Calculated properties

Calculations on Zr2NbN (space group P63/mmc) with PET-OMAD-S (machine-learned potential) yield a volume per atom of 16.4 Å³ per atom.
With DFT (r2SCAN), we obtain for Bi$_3$CuGe$_2$ (space group Imm2) a volume per atom of 30.9 Å³ per atom.
With vdW-DF2, we obtain for In$_2$S$_4$Te (space group C2/m) a volume per atom of 30.0 Å³ per atom.
Calculations on nickel palladium silicide (NiPdSi$_4$) (space group P4/mmm) with OFR2 yield a volume per atom of 14.5 Å³ per atom.
With DFT (LDA), we obtain for Ca$_2$S$_2$Se (space group C2/m) a volume per atom of 22.3 Å³ per atom.
Calculations on Fe$_2$IrRuSi$_4$Sr$_2$ (space group C222) with DFT (r2SCAN) yield a volume per atom of 17.7 Å³ per atom.
Calculations on CaMg2Al2Se6 (space group P1) with PET-OMAD-S (machine-learned potential) yield a volume per atom of 27.6 Å³ per atom.
With SCAN+rVV10, we obtain for AlAs (space group P42/mnm) a volume per atom of 23.8 Å³ per atom. As measured, AlAs (F-43m) has a volume of 22.67 Å³/atom (diffraction).
Calculations on hexagonal Si$_2$W with MS2 yield a volume per atom of 13.3 Å³ per atom. Measurements on Si2W (I4/mmm) find a volume of 13.48 Å³/atom (diffraction).
Calculations on AlP (space group P42/mnm) (+1.5% biaxial strain in the (100) plane) with DFT (r2SCAN) yield a volume per atom of 21.7 Å³ per atom.
With AM05, we obtain for 2H-CSi (space group P6$_3$mc) a volume per atom of 10.3 Å³ per atom. Experimentally, it has a volume of 10.34 Å³/atom (diffraction).
Calculations on CMgScSnTi (space group Pmmm) ([010] axis strained uniaxially by +2.25%) with r2SCAN+rVV10 yield a volume per atom of 17.0 Å³ per atom.
Calculations on strontium palladium iridium germanide (SrPdIrGe$_2$) (space group I-4m2) with HSEsol+SOC yield a volume per atom of 18.7 Å³ per atom.
Calculations on FHO (space group P2$_1$2$_1$2$_1$) with HSE06+D3 (remark: doubtful: two programs disagree under rVV10) yield a volume per atom of 10.1 Å³ per atom.
With DFT (r2SCAN), we obtain for Li2HgSiS2Se2 (space group C2) a volume per atom of 22.2 Å³ per atom.
With DFT (LDA), we obtain for PRb$_3$Se$_4$ (space group I-43m) a volume per atom of 31.3 Å³ per atom.
Calculations on C$_3$Ge$_2$Si$_5$ (space group I-4m2) ((001) in-plane biaxial strain of -1.6%) with PET-OMAD-S (machine-learned potential) yield a volume per atom of 13.7 Å³ per atom.
Calculations on SrMg2Sn2 (space group I4/mmm) (-1.2% uniaxial strain along [110]) with LAK yield a volume per atom of 28.9 Å³ per atom.
With MACE-MPA-0 (machine-learned potential), we obtain for intermetallic W$_4$Ag (space group I4/mmm) a volume per atom of 16.4 Å³ per atom.
Calculations on ordered Ge$_{0.7}$Si$_{0.3}$ (space group R3m) with optB86b-vdW yield a volume per atom of 22.7 Å³ per atom.
With hybrid DFT (HSE06), we obtain for zirconium niobium arsenide (ZrNbAs$_2$) (space group P6$_3$mc) a volume per atom of 19.0 Å³ per atom.
With DFT (r2SCAN), we obtain for Si3Ge2Sn (space group I-4m2) (-1.2% uniaxial strain along [001]) a volume per atom of 23.0 Å³ per atom.
With DFT (PBEsol), we obtain for magnesium tin oxide (MgSnO$_3$) (space group Amm2) a volume per atom of 16.7 Å³ per atom.
With r2SCAN+SOC, we obtain for WVN (space group P3m1) a volume per atom of 11.3 Å³ per atom.
With MACE-MPA-0 (machine-learned potential), we obtain for CuAl2-type FeGe$_2$ a volume per atom of 14.6 Å³ per atom.
Calculations on Ba$_2$Bi$_2$O$_2$Se$_3$ (space group C2/m) with DFT (r2SCAN) yield a volume per atom of 26.9 Å³ per atom. When Ba2Bi2O2Se3 (P21/c) is measured, the volume is 26.45 Å³/atom (295 K, diffraction).
With TM, we obtain for hafnium ruthenium germanide (HfRu$_2$Ge) (space group Fm-3m) a volume per atom of 14.9 Å³ per atom.
With r2SCAN+D3(BJ), we obtain for intermetallic Ti$_3$Mg$_2$ (space group R-3m) ((0001) in-plane biaxial strain of -2.4%) a volume per atom of 17.9 Å³ per atom.
Calculations on intermetallic Nb$_9$FeRu$_2$ (space group C2/m) with PET-OMat-S (machine-learned potential) yield a volume per atom of 16.8 Å³ per atom.
Calculations on intermetallic Li$_3$Cu (space group Fm-3m) with DFT (r2SCAN) yield a volume per atom of 15.1 Å³ per atom.
With PET-OMat-S (machine-learned potential), we obtain for intermetallic BaAgZn$_6$ (space group P4/mmm) a volume per atom of 21.3 Å³ per atom.
With DFT (r2SCAN), we obtain for Mg$_2$S$_3$TeZn$_2$ (space group Cm) a volume per atom of 23.3 Å³ per atom.